{"formula": "La3O3Se", "sg": "R-3", "xc": "r2SCAN", "V/N [Å^3/atom]": 21.9}
{"formula": "Ba2Se3Zn", "sg": "Pnma, orthorhombic", "xc": "r2SCAN+rVV10", "V/N [Å^3/atom]": 29.5}
{"formula": "silica (SiO2)", "sg": "I-42d, tetragonal", "xc": "r2SCAN+rVV10", "V/N [Å^3/atom]": 14.3, "measured": "SiO2 (P3221): volume 12.58 Å³/atom (298 K, diffraction)"}
{"formula": "BiCuO2", "sg": "P21/m, monoclinic", "xc": "HSE06+D3", "V/N [Å^3/atom]": 15.6}
{"formula": "Fe5C2", "sg": "C2/c", "xc": "r2SCAN", "V/N [Å^3/atom]": 9.4}
{"formula": "LiH", "sg": "Fm-3m", "xc": "r2SCAN", "V/N [Å^3/atom]": 8.0, "measured": "volume 8.45 Å³/atom (diffraction)"}
{"formula": "X1-LSO", "xc": "r2SCAN", "V/N [Å^3/atom]": 12.1, "measured": "volume 12.04 Å³/atom (diffraction)"}
{"formula": "Al4CdSSb4", "sg": "Cm, monoclinic", "xc": "HSE06", "V/N [Å^3/atom]": 28.4}
{"formula": "Cu2MnS4Si", "sg": "I-4, tetragonal", "xc": "r2SCAN", "V/N [Å^3/atom]": 18.4}
{"formula": "FGeNd", "sg": "Cmcm, orthorhombic", "xc": "r2SCAN", "V/N [Å^3/atom]": 18.7}
{"formula": "AlOZr3", "sg": "Pm-3m, cubic", "xc": "r2SCAN", "V/N [Å^3/atom]": 17.5}
{"formula": "Ni2W", "sg": "Immm, orthorhombic", "xc": "r2SCAN", "V/N [Å^3/atom]": 12.1}
{"formula": "AgGaHg2Se4", "sg": "I-42m, tetragonal", "xc": "r2SCAN", "V/N [Å^3/atom]": 27.2}
{"formula": "CsMgP", "sg": "P4/nmm, tetragonal", "xc": "vdW-DF-cx", "V/N [Å^3/atom]": 28.1}
{"formula": "AsGa2Sb", "sg": "I-42d, tetragonal", "xc": "HSEsol", "V/N [Å^3/atom]": 25.0}
{"formula": "Ni2CuB", "sg": "Cmcm", "xc": "r2SCAN", "V/N [Å^3/atom]": 9.4}
{"formula": "BaCeN2", "sg": "P63/mmc", "xc": "r2SCAN", "V/N [Å^3/atom]": 18.4}
{"formula": "In2Mg2S4Se", "sg": "P-3m1, trigonal", "xc": "rev-vdW-DF2", "V/N [Å^3/atom]": 23.2}
{"formula": "Ho3PbTe2", "sg": "Immm, orthorhombic", "xc": "r2SCAN+rVV10", "V/N [Å^3/atom]": 28.9}
{"formula": "La2O2Zn", "sg": "I4/mmm, tetragonal", "xc": "r2SCAN", "V/N [Å^3/atom]": 21.9}
{"formula": "Cs2S2Te", "sg": "Cmc21, orthorhombic", "xc": "r2SCAN+rVV10", "V/N [Å^3/atom]": 35.6}
{"formula": "PdSn", "sg": "P63/mmc, hexagonal", "xc": "r2SCAN", "V/N [Å^3/atom]": 20.1, "measured": "PdSn (Pnma): volume 18.74 Å³/atom (diffraction)"}
{"formula": "Mg4Se3Te", "sg": "R3m, rhombohedral", "xc": "r2SCAN+rVV10", "V/N [Å^3/atom]": 27.8}
{"formula": "Bi2O2Se3Sr2", "sg": "C2/m, monoclinic", "xc": "r2SCAN+rVV10", "V/N [Å^3/atom]": 24.2, "measured": "Bi2O2Se3Sr2 (P21/c): volume 24.33 Å³/atom (295 K, diffraction)"}